DFT results

When Ce3Ga3Ge2O10S3 (P-62c) is calculated with PBEsol, the net magnetic moment μ is 0.14 μ_B/atom.

We ran HSEsol on B2 LuIr (Pm-3m) and found that its E_form is -1.02 eV atom⁻¹. In experiments on LuIr (Pm-3m), the formation enthalpy is -171 kJ/mol (298 K, high temperature calorimetry).

When lacunar spinel Mo4GaS8 (F-43m) is calculated with r2SCAN+D3, the net magnetic moment μ is 0.08 μ_B/atom.

We ran r2SCANh on CuSiO3·H2O (R-3) and found that its isotropic shear modulus is 45.5 GPa, its isotropic Young's modulus is 119 GPa, its Poisson's ratio of a randomly oriented polycrystal is 0.306, its stiffness matrix element C11 is 164 GPa, its stiffness matrix element C12 is 75.9 GPa and its stiffness matrix element C13 is 64.5 GPa.

When YbKSiS4 (P21) is calculated with BEEF-vdW, the net magnetic moment μ is 0.14 μ_B/atom.

When vacancy-ordered double perovskite SnCs2Br6 is calculated with vdW-DF3-opt2, the volume per atom is 34.6 Å^3/atom.

When AlB2-type NbB2 is calculated with AM05, the cell length a is 3.096 Å and the lattice constant c is 3.274 Å. Experiment gives NbB2 (P6/mmm) a = 3.111, c = 3.267 Å (AlB2-type hexagonal, ceramic, X-ray diffraction).

We ran HSE06 on SmPO4 (P21/c) and found that its E_form is -3.15 eV atom⁻¹. Experimentally, SmPO4 (P21/c) has a formation enthalpy of -1966 kJ/mol (monazite, powder, 298.15 K, high temperature drop solution calorimetry).

When Fe2Ge3 (P-4c2) is calculated with r2SCANh, the E_form is 0.19 eV atom⁻¹.

When hexagonal GaS (structure relaxed with r2SCAN+rVV10) is calculated with DD-RSH-CAM with spin-orbit coupling, the theoretical bandgap is 2.69 eV. As measured, it has a band gap of 2.53 eV.

We ran HLE17 on Ag2GeS3 (Cmc21) (on the r2SCAN structure) and found that its theoretical min. direct gap is 1.33 eV. Experiment gives Ag2GeS3 (Cmc21) a smallest direct gap of 2.13 eV (powder, UV-vis diffuse reflectance).

When Ir2La (Fd-3m) is calculated with PBE, the E_form is -0.70 eV atom⁻¹.

When half-Heusler SnNiTi is calculated with B3LYP, the theoretical min. direct gap is 1.94 eV.

We ran revPBE+D3 on Nb (Im-3m) and found that its net magnetic moment μ is 0.00 μ_B/atom.

We ran LAK on rhombohedral SbI3 (R-3) and found that its E_form is -0.34 eV atom⁻¹. Experimentally, it has a formation enthalpy of -23 kcal/mol (BiI3 type, 298 K).

We ran HSE06 on orthorhombic GeS (Pnma) and found that its E_form is -0.24 eV atom⁻¹. As measured, it has a formation enthalpy of -69 kJ/mol (orthorhombic).

We ran r2SCAN0 on yellow-phase SnCsI3 and found that its volume per atom is 45.0 Å^3/atom. As measured, it has a volume of 43.59 Å³/atom (300 K, diffraction).

We ran RPBE on Mo2Bi2O9 (P21/c) (remark: the highest of several in any direction) and found that its wavenumber of the LO mode at the zone centre is 917 1/cm.

When AlTi2C MAX phase (P63/mmc) is calculated with vdW-DF-cx, the net magnetic moment μ is 0.00 μ_B/atom.

When α-GaCuO2 is calculated with optB86b-vdW, the cell length a is 2.992 Å and the lattice constant c is 17.263 Å. In the lab, it shows a = 2.98 Å (delafossite).

We ran r2SCAN on MnBr2 (P-3m1) and found that its E_form is -1.24 eV atom⁻¹. In the lab, MnBr2 (P-3m1) shows a formation enthalpy of -384.9 kJ/mol (hexagonal, 298 K).

When V2AlC MAX phase (P63/mmc) is calculated with SCAN, the isotropic shear modulus is 137 GPa, the isotropic Young's modulus is 331 GPa, the Poisson's ratio of a randomly oriented polycrystal is 0.207, the stiffness matrix element C11 is 358 GPa, the stiffness matrix element C12 is 94.6 GPa and the stiffness matrix element C13 is 114 GPa. Experimentally, V2AlC (P63/mmc) has a shear modulus of 116 GPa, a Young's modulus of 235 GPa and a Poisson's ratio of 0.2 (211 MAX phase).

We ran HSE06+D3 on InSb2S4Cl (C2/m) and found that its volume per atom is 23.1 Å^3/atom. In the lab, it shows a volume of 24.32 Å³/atom (293 K, diffraction).

When siderite (FeCO3) (R-3c) (using the r2SCAN+U-optimized structure) is calculated with RPA (remark: Reuss's bound; only a stand-in for this quantity), the incompressibility is 121 GPa. In experiments on FeCO3 (R-3c), the bulk modulus is 123.7 GPa (siderite, adiabatic).